Al3PAsSb in P3m1 by PET-MAD-S 1.6 (machine-learned potential) → frequency of the lowest Γ-point optical mode (negative values denote imaginary frequencies) 59.53 cm^-1
CsAg3O2 in P-3m1, -1.6% biaxial strain in the (0001) plane by DFT-PBEsol → mean atomic volume 24.4 Å³ per atom
RhCo11 in Pmm2, under 5 GPa by DFT (LDA) → theoretical band gap 0.00 eV
InBN2 in Pmn2_1 by PBE0@PBE → theoretical direct gap Eg,dir 2.881 eV
SnWO5 in Pm, +0.5% biaxial strain in the (001) plane by DFT-PBE → theoretical band gap 0.29 eV
Sr2NiTeO6 in P4/mbm by DFT-PBE → mean atomic volume 13.0 Å³ per atom [lab value: Sr2NiTeO6 (C2/m): volume 12.34 Å³/atom (diffraction)]
gallium antimonide-I, [001] axis strained uniaxially by -1.6% by DFT-r2SCAN → theoretical band gap 0.34 eV [lab value: unstrained GaSb (zinc blende, F-43m): band gap 0.72 eV (300 K, optical absorption)]
Re2SSeTe2 in P3m1 by PBE+D3(BJ) → electronic density of states near the Fermi level (within about 0.2 eV) 0.773 states/eV per atom